Computed values

| formula | space group | system | functional | remark | result | experiment |
|---|---|---|---|---|---|---|
| FeYSr<sub>2</sub>O<sub>6</sub> | Fm-3m, No. 225 | - | MACE-MPA-0 (machine-learned potential) | not the ground state | arithmetic mean of the Voigt and Reuss shear moduli 55.46 GPa; Young's modulus E in the Hill approximation 143.5 GPa; elastic stiffness coefficient c<sub>11</sub> 205.3 GPa; elastic stiffness coefficient c<sub>12</sub> 71.18 GPa; elastic stiffness coefficient c<sub>44</sub> 48.83 GPa; ν<sub>H</sub> 0.294 | - |
| Rb3SeF | Pm-3m | - | PBEsol+D3 | - | average volume per atom 30 A^3/atom | - |
| AuAgLi<sub>2</sub>S<sub>2</sub> | C2/m, No. 12 | - | r2SCAN | - | average volume per atom 19 A^3/atom | - |
| B20 AlPt | - | +1.6% equibiaxial strain in (111), other strain components zero | HSE06 | without LO-TO splitting | highest phonon wavenumber at q = 0 (without LO–TO splitting) 330 cm^-1 | - |
| CaMn2P2 | P-3m1 | -1.5% uniaxial strain along [0001] | LDA | - | near-Fermi-level density of states (DOS, window half-width ≈ 0.2 eV) 0.744 states/eV per atom; spin polarisation in the vicinity of the Fermi level 8.86 %; max. atomic spin moment m<sub>s</sub> 1.933 Bohr magnetons | CaMn2P2 (P-3m1): ordered moment = 4.2 μB (for Mn, give or take 0.5, at a low temperature, by neutron diffraction, on a single crystal) |
| Zn<sub>2</sub>CdS<sub>2</sub>Te | P3m1, No. 156 | - | QSGW | - | calculated minimum direct band gap 1.827 eV | - |
| Ni<sub>3</sub>La<sub>2</sub>Ge | P-6m2, No. 187 | +0.5% (0001) biaxial strain | HSE06 | without LO-TO splitting | highest phonon wavenumber at q = 0 (without LO–TO splitting) 224 cm^-1 | - |
| GaCo<sub>2</sub>Sc<sub>3</sub> | P4/mmm, No. 123 | uniaxially strained by -2.4% along [001] | PBEsol | without LO-TO splitting | highest phonon wavenumber at q = 0 (without LO–TO splitting) 311 cm^-1 | - |
| In<sub>2</sub>AgLiTe<sub>4</sub> | I-4, No. 82 | at the lattice parameters of LiAgGa<sub>2</sub>Te<sub>4</sub> | HSE06 | - | calculated energy band gap 1.9 eV | - |
| Co<sub>4</sub>NiTi | F-43m, No. 216 | at the lattice parameters of TiIrCo<sub>4</sub> | r2SCAN | doubtful | mean nearest-neighbour distance 2.475 Å; mean distance between the nickel site and the 16 closest atoms 2.777 Å | - |
| BaGeS<sub>2</sub> | Pm, No. 6 | - | PBEsol+D3 | - | hole effective mass (harmonic mean over directions) 0.860 mₑ | - |
| Lu<sub>3</sub>Se<sub>2</sub>SF<sub>3</sub> | R32, No. 155 | - | r2SCAN+SOC | - | E<sub>f</sub> -3.1 eV/atom | - |